Calculated properties

| Compound | Symmetry | Method | Remark | Calculated band-gap energy [eV] | experiment |
|---|---|---|---|---|---|
| GeCO4 | Cc | HSE06@PBE | - | 5.45 | - |
| Al4In2AsPSb4 | P3m1 | PBEsol+D3(BJ) | - | 0.00 | - |
| SnTi3Se8 | P-4 | r²SCAN | - | 1.15 | - |
| Pb2SSe | Pmm2 | WC | doubtful | 0.25 | PbS0.5Se0.5 (alloy, Fm-3m): band gap 0.33 eV (300 K) |